Within MS2, V<sub>5</sub>RhIn<sub>2</sub> intermetallic (P-4m2) is found to have a reflectance at 589 nm of 60.38 %, a refractive index at 589 nm of 3.121, an extinction coefficient at 589 nm of 3.812, a refractive index at 193 nm of 1.244 and an extinction coefficient at 193 nm of 1.852.
CuAl2S3I (Cm) was studied in vdW-DF-C09, where its mean electron effective mass equals 0.53 electron masses.
the zirconium ruthenium silicide ZrRu<sub>2</sub>Si<sub>3</sub> (I4/mmm) was studied in MACE-MPA-0 (machine-learned potential), where its formation energy equals -0.6 eV per atom.
Within GGA-PBEsol, Pt2Si3 (P63/mmc) (+0.5% uniaxial strain along [11-20]) is found to have a reflectance at 589 nm of 48.54 %, a refractive index at 589 nm of 2.978, an extinction coefficient at 589 nm of 2.706, a refractive index at 193 nm of 2.110 and an extinction coefficient at 193 nm of 2.054.
Within r²SCAN+D3(BJ), the hafnium zirconium tantalum selenide HfZrTaSe<sub>6</sub> (P3m1) (biaxially strained by +1% in the (0001) plane) is found to have a density of states within about 0.2 eV of the Fermi level of 0.312 states/eV per atom, an energy relative to the unstrained cell of 2.189 meV/atom and a mean in-plane stress, positive in tension of 1.448 GPa.
Within r²SCAN, the lanthanum nickel cobalt silicide La<sub>2</sub>Ni<sub>4</sub>CoSi<sub>3</sub> (P-4m2) is found to have a volume of 16 Å³ per atom.
the copper indium bromide CuInBr<sub>4</sub> (C2/m) was studied in r²SCAN+D3(BJ) (remark: doubtful), where its hole mass (harmonic mean over directions) equals 2.252 m_e.
Within TM, the silver gold antimonide Ag<sub>2</sub>AuSb<sub>4</sub> (C2/m) (biaxially strained by +1% in the (001) plane) is found to have a density of states within about 0.2 eV of the Fermi level of 0.501 states/eV per atom.
Within r²SCAN, the scandium manganese gallium carbide Sc<sub>2</sub>Mn<sub>2</sub>Ga<sub>2</sub>C (C2/m) is found to have a lattice constant a of 10.40 Å, a lattice constant b of 3.312 Å, a lattice constant c of 7.006 Å, a density of 5.779 g/cm³, a mean distance to the nearest neighbour of 2.143 Å and a β of the conventional cell of 123.3 °.
the palladium silver copper oxide PdAgCuO<sub>4</sub> (Imma) (biaxially strained by +0.5% in the (001) plane) was studied in MACE-MPA-0 (machine-learned potential), where its volume equals 12 Å³ per atom.
Within r²SCAN, α-Fe2O3 (R-3c) (at 2.5 GPa) (remark: doubtful: the run may have ended in a false, metastable or unconverged electronic or spin state) is found to have a change in volume of -16.29 %.
Ag<sub>2</sub>PdSn intermetallic (P2<sub>1</sub>/m) was studied in r²SCAN, where its density of states within about 0.2 eV of the Fermi level equals 0.334 states/eV per atom.
PbZnSbF (P4/nmm) was studied in r²SCAN, where its formation energy equals -1.0 eV per atom.
Within PBEsol+DMFT, HfCr<sub>4</sub>Zn<sub>3</sub> intermetallic (P4/mmm) (remark: not the ground state) is found to have a largest lasting moment of a d shell in the paramagnet of 3.736 μB and a largest instantaneous moment of a d shell of 3.915 μB.
Within r²SCAN, Ru2PdNi3GeSi2 (Ama2) is found to have a longest distance from Pd to its first shell of neighbours of 3.108 Å.
Within PBEsol+DMFT, TaFe<sub>6</sub>Al intermetallic (P4/mmm) is found to have a largest lasting moment of a d shell in the paramagnet of 1.484 μB and a largest instantaneous moment of a d shell of 2.153 μB.
Hg<sub>3</sub>S<sub>2</sub>Se (P6<sub>3</sub>mc) was studied in MS0, where its formation energy equals -0.2 eV per atom.
Within WC, LaSeH (P-6m2) is found to have a theoretical smallest direct gap of 2.166 eV.
Within r²SCAN+D3(BJ), Sn2TiS2Se4 (P3m1) is found to have a density of 5.158 g/cm³, a mean distance to the nearest neighbour of 2.610 Å, a lattice constant a of 3.685 Å, a lattice constant c of 18.21 Å and a mean distance from the Sn site to its 6 nearest neighbours of 2.625 Å.
lanthanum diphosphide (Fm-3m) was studied in HSE, where its theoretical band gap equals 0.0 eV.
Within PBE0, the lithium scandium bismuth oxide LiSc<sub>2</sub>BiO<sub>6</sub> (R3) (R3 atomic arrangement with 12% mixed pairs) (remark: doubtful: it includes the strain energy of another functional's geometry) is found to have an energy relative to the R3 order with 100% unlike pairs of 69.93 meV/atom.
Within r²SCAN, PtO2 (Pa-3) (+2.4% biaxial strain in the (111) plane, other dimensions held) is found to have a theoretical band gap of 0.0 eV. Experimentally, PtO2 (P-3m1) has a band gap of 1.8 eV (nanostructure, quoted from Jin et al.).
Within GGA-PBEsol, HfSn3O8 (Cmmm) (-2.25% biaxial strain in the (100) plane, other dimensions held) is found to have an energy relative to the unstrained cell of 23.53 meV/atom and a mean in-plane stress, positive in tension of -13.95 GPa.
ordered CsEuP<sub>0.5</sub>As<sub>0.5</sub> (P4mm) was studied in GGA-PBEsol, where its net magnetic moment equals 2.3 μB per atom.